| crystal | space group | system | functional | remark | result | measured |
|---|---|---|---|---|---|---|
| LiPd2Sn | Fm-3m | Au substituting for Li, 1 in 8 | r²SCAN+SOC | - | energy of substitution 1.04 eV | - |
| AlBN2 | Pmc2_1 | (010) facet, slab thickness = 5.0 Å | TPSS | doubtful: it includes the strain energy of another functional's geometry | γ_surf 2.75 J m⁻² | - |
| Ti3IrSi4 | Pm | - | r²SCAN+D3(BJ)-ATM | - | mean density of states in a window of roughly ±0.4 eV centred on E_F 0.508 states/eV per atom | - |
| HfZrO4 | Cmmm | (010) facet, slab thickness = 6.9 Å | DFT (PBE) | - | γ_surf 0.70 J m⁻² | - |
| 2H-SiC | P63mc | (10-10) surface, 8.0 Å film, hydrogen-capped | HSE06 hybrid DFT | - | valence band maximum below the vacuum level 5.59 eV | - |
| BiSeCl | Pnma | - | DFT (PBEsol) | - | cell length a 12.76 Å; unit-cell parameter b 4.072 Å; c-axis lattice parameter 7.241 Å; density 5.711 g cm⁻³; ⟨d_NN⟩ 2.847 Å; shortest interatomic distance 2.817 Å | - |
| SnPb2S3 | I4/mmm | (110) facet, slab thickness = 6.0 Å | HSE06@PBE | - | electron affinity (EA) 2.75 eV | - |
| K6ZnSe4 | P6_3mc | - | PET-OMat-S (machine-learned potential) | - | volume 33.4 Å³/atom | - |
| TaWS3Se | P3m1 | - | LDA (VWN) | - | mean density of states in a window of roughly ±0.4 eV centred on E_F 0.341 states/eV per atom | - |
| ZrCl4 | P2/c | - | PBE+D3(BJ) | - | maximum zone-centre vibrational frequency of the computational cell 395.9 1/cm | - |
| Ta3NbS8 | - | substitutional Se on the S site (Se_{S}) (next to 1 Nb and 2 Ta) in a sheet, site fraction 1/24 | r2SCAN meta-GGA | - | WF 6.05 eV | - |
| Hg4SeSTe2 | Pm | - | DFT (PBE) | doubtful: it includes the strain energy of another functional's geometry | mixing enthalpy with respect to P3m1 Hg2SeTe and P3m1 Hg2STe -0.365 meV atom⁻¹ | - |
| IrPd | R-3m | (11-20) facet, slab thickness = 8.2 Å | DFT (PBEsol) | - | WF 4.96 eV | - |
| MnTe2 | Pa-3 | (001) facet, slab thickness = 12.6 Å | DFT (PBE) | - | calculated band gap E_g 0.00 eV | - |
| NaReO4 | I4_1/a | (001) facet, slab thickness = 11.5 Å | PET-OMAD-S (machine-learned potential) | - | γ_surf 0.19 J m⁻² | - |
| tetragonal LiErO2 | - | (001) facet, slab thickness = 7.8 Å | rigid-ion Morse (force field) | - | γ_surf 0.90 J m⁻² | - |
| Al3InGaP3As2 | Pm | - | DFT (PBEsol) | - | density 3.789 g cm⁻³; ⟨d_NN⟩ 2.409 Å; cell length a 6.879 Å; unit-cell parameter b 3.987 Å; c-axis lattice parameter 16.40 Å; angle between the a and c axes of the conventional cell 97.93 degrees | - |
| L10 MgIn | - | - | DFT (PBEsol) | - | mean density of states in a window of roughly ±0.2 eV centred on E_F 0.405 states/eV per atom; ⟨v_F⟩ 12.55 10⁵ m/s | - |
| PdS2 | - | isolated sheet | r2SCAN meta-GGA | - | cell length a 5.428 Å; unit-cell parameter b 5.538 Å; thickness between the outermost atoms 1.276 Å | - |
| Cd3SSe2 | P-3m1 | (10-10) facet, slab thickness = 3.4 Å | DFT (PBEsol) | - | valence band maximum below the vacuum level 4.66 eV | - |
| Pb3S2Se | C2/m | (100) facet, slab thickness = 12.9 Å | DFT (PBE) | - | electron affinity (EA) 3.57 eV | - |
| Ba2FeTaO6 | P4/mmm | neutral Ba vacancy (V_{Ba}), supercell size: 30 atoms | DFT (PBE) | not the ground state | mean density of states in a window of roughly ±0.4 eV centred on E_F 0.155 states/eV per atom; degree of spin polarisation around E_F 28.19 %; total spin moment m_s of the cell 12.84 μB; highest spin magnetic moment among all atomic sites 3.662 μB | - |
| WCrGe2Si2 | Amm2 | (010) facet, slab thickness = 9.1 Å | DFT (PBE) | doubtful | mean density of states in a window of roughly ±0.2 eV centred on E_F 0.792 states/eV per atom | - |
| Zn2SeTe | R3m | - | HSE06@PBE | - | calculated minimum direct band gap 1.258 eV | ZnSe0.5Te0.5 (alloy, F-43m): band gap = 2.12 eV |
| GeTe | - | isolated sheet | PBE0@PBE | - | valence band maximum below the vacuum level 4.77 eV | - |
| TiRuO4 | Cmmm | (100) facet, slab thickness = 9.7 Å | DFT (PBEsol) | - | WF 5.77 eV | - |
| Sn4S3O5 | P1 | - | HSE06 hybrid DFT | - | calculated band gap E_g 0.80 eV | - |
| Al4BAs5 | Cm | neutral As vacancy (V_{As}) (site 3 of 5), supercell size: 30 atoms | MS2 | - | total spin moment m_s of the cell 0.996 μB; highest spin magnetic moment among all atomic sites 0.049 μB | - |
| Sr2SnBiP2 | P4mm | - | DFT (PBE) | - | formation energy -0.70 eV/atom | - |
| IrPtAl3 | P3m1 | (11-20) facet, slab thickness = 4.2 Å | DFT (PBE) | - | calculated band gap E_g 0.00 eV | - |
| ScCu2N2I | P-6m2 | neutral Cu vacancy (V_{Cu}), relative to the pure elements, supercell of 24 atoms | LAK | doubtful: it includes the strain energy of another functional's geometry | energy of formation 0.91 eV | - |
| rock-salt SnSe | Fm-3m | (001) facet, slab thickness = 12.0 Å | DFT (PBEsol) | - | valence band maximum below the vacuum level 4.23 eV | SnSe (orthorhombic (GeS-type, Pnma)): ionisation energy = 4.92 eV ((100) face, XPS secondary cut-off) |